PdAs2 [I4/mmm], -1.2% biaxial strain in the (001) plane | PBE+D3(BJ) | atomic volume 16.8 Å3/atom; vs lab value: unstrained PdAs2 (Pa-3): volume = 17.87 Å³/atom (diffraction)